Calculated properties

PBE gives an OsRuAs<sub>4</sub>(110) slab [P2/m, monoclinic] (thickness t = 8.0 Å) a theoretical band gap of 0.00 eV. PBE predicts that Ti<sub>5</sub>NiBPbSi [Pm, monoclinic] has a density of states within about 0.4 eV of the Fermi level of 0.973 states/eV per atom. PBE+D3(BJ) predicts that the (0001) surface of BaSn3 [P63/mmc] (8.1 Å film) has a work function of 3.52 eV. PBE gives BaSeS [Cc] (remark: doubtful) a mean electronic relative permittivity of 6.000 and a long-wavelength refractive index (mean over directions) of 2.450. LDA gives ZrCo<sub>6</sub>Si<sub>5</sub>Ge [P6mm, hexagonal] a theoretical band gap of 0.00 eV. PBEsol gives an orthorhombic CoP(001) slab (thickness t = 8.2 Å) a surface energy of 1.81 J/m². r²SCAN predicts that Ba2Sr2MoRuO8 [No. 38] (remark: doubtful: it includes the strain energy of another functional's geometry) has an energy of mixing from BaSrRuO4 and BaSrMoO4 in the I4mm structure of -85.01 meV/atom. PBE+D3(BJ) predicts that neutral O in an interstitial position in SnSSe [P3m1, trigonal] (pure-element reservoirs, 24-atom supercell) has a formation energy of -0.65 eV. MACE-MPA-0 (machine-learned potential) gives NiAg3Al6 [P-3m1] a volume of 17.0 Å³ per atom. PBE+D3 gives a Mg<sub>2</sub>AsCl(11-20) slab [R3m, rhombohedral] (thickness t = 10.9 Å) an ionization potential of 4.54 eV. PBE+D3(BJ) gives a neutral S interstitial in NbMo3S8 [P-6m2] (36-atom cell) a largest shift of a host atom of 1.554 Å. PBE gives an IrO<sub>2</sub>(100) slab [P4<sub>2</sub>/mnm, tetragonal] (thickness t = 9.1 Å) a density of states within about 0.2 eV of the Fermi level of 0.766 states/eV per atom. optB88-vdW predicts that Cu substituting for Pd in LaPd2As2 [I4/mmm] (1 in 10) has a density of states within about 0.4 eV of the Fermi level of 0.361 states/eV per atom. PET-OMat-S (machine-learned potential) predicts that CdCrSe2 [R3m] has a volume of 27.0 Å³ per atom. PBEsol gives orthorhombic PtSi a lattice constant a of 5.585 Å, a lattice constant b of 3.607 Å, a lattice constant c of 5.913 Å, a density of 12.44 g/cm³, a mean distance to the nearest neighbour of 2.421 Å and a shortest distance between two atoms of 2.421 Å. In experiments on it, a = 5.595, b = 3.603, c = 5.932 Å (diffraction, on the paper's own axes) and the density is 12.394 g/cm³ (MnP type, X-ray density). PBE predicts that a neutral H interstitial in Pt [I4/mmm] (under -1% of biaxial strain in the (001) plane, 27-atom cell) has a largest shift of a host atom of 0.041 Å. HSE06@PBE gives a SnSi<sub>3</sub>(11-20) slab [R3m, rhombohedral] (4.1 Å layer with hydrogen surface passivation) an ionization potential of 5.47 eV. r²SCAN predicts that a neutral Te-on-Nb antisite in Nb<sub>3</sub>Te<sub>4</sub> [P6<sub>3</sub>/m, hexagonal] (28-atom host supercell) has a density of states within about 0.4 eV of the Fermi level of 0.368 states/eV per atom. MACE-MPA-0 (machine-learned potential) predicts that Ga substituting for Sn in HfSnS2Te2 [P3m1] (under -0.5% of biaxial strain in the (0001) plane, 1 in 4) (remark: doubtful: it includes the strain energy of another functional's geometry) has a substitution energy of -0.28 eV. LDA gives Cl incorporated on the Se sublattice (next to 3 Nb) in NbWS<sub>2</sub>Se<sub>2</sub> [P3m1, trigonal] (25% Cl substitution) a density of states within about 0.4 eV of the Fermi level of 0.201 states/eV per atom. SevenNet-l3i5 (machine-learned potential) predicts that the (110) surface of ZnO [F-43m] (8.2 Å film) has a surface energy of 0.89 J/m². PBE predicts that S incorporated on the P sublattice in Al<sub>2</sub>NP [R-3m, rhombohedral] (1 out of 7) has a substitution energy of -0.67 eV. PBEsol predicts that luzonite-type InGa<sub>3</sub>P<sub>4</sub> [P-43m, cubic] has a density of 4.357 g/cm³, a mean distance to the nearest neighbour of 2.387 Å, a lattice constant a of 5.547 Å, a mean distance from In to its 4 nearest neighbours of 2.500 Å and a mean distance from Ga to its 4 nearest neighbours of 2.371 Å. PBEsol predicts that a neutral Mg monovacancy (site 2 of 3) in Mg<sub>3</sub>Zn<sub>4</sub>O<sub>7</sub> [R3m, rhombohedral] (42-atom host supercell) (remark: doubtful: the moment doesn't fit the electron count, so bands are partly filled on this k-mesh) has a net spin moment of the cell of 1.682 μB and a largest spin moment on one atom of 0.365 μB. PBEsol gives BC2N [Pmm2] a theoretical band gap of 1.55 eV. Experiment gives BC2N (phase not stated) a band gap of 2.1 eV (indirect, high-resolution EELS). rigid-ion Morse (force field) predicts that MgZnSc2Al2O8 [Imm2] has a volume of 10.7 Å³ per atom. MACE-MPA-0 (machine-learned potential) predicts that a neutral Y monovacancy (site 1 of 2) in Sc<sub>2</sub>Y<sub>3</sub>AlN<sub>6</sub> [P2/m, monoclinic] (pure-element reservoirs, 24-atom supercell) has a formation energy of 7.15 eV. PET-OMat-S (machine-learned potential) gives a MoCrO<sub>4</sub>(100) slab [Cmmm, orthorhombic] (thickness t = 6.5 Å) (remark: not the ground state) a surface energy of 1.51 J/m². PBEsol gives Zr substituting for Ti in C15 TiCo2 [Fd-3m] (1 in 8) a lattice constant a of 6.580 Å, a mean distance from the doped site to its 16 nearest neighbours of 2.801 Å and a change in volume per atom of 1.548 %. PBEsol predicts that a BaIr<sub>2</sub>P<sub>2</sub>(101) slab [I4/mmm, tetragonal] (thickness t = 3.8 Å) has a density of states within about 0.2 eV of the Fermi level of 1.041 states/eV per atom. PBE predicts that a Fe(001) slab [Fm-3m, cubic] (thickness t = 18.7 Å) (remark: doubtful) has a work function of 4.96 eV. Experimentally, Fe (Im-3m) has a work function of 4.4 eV ((001) face, approximate value). LDA gives Al substituting for Si in Co2FeSi [Fm-3m] (1 in 8) a net spin moment of the cell of 40.23 μB and a largest spin moment on one atom of 2.587 μB.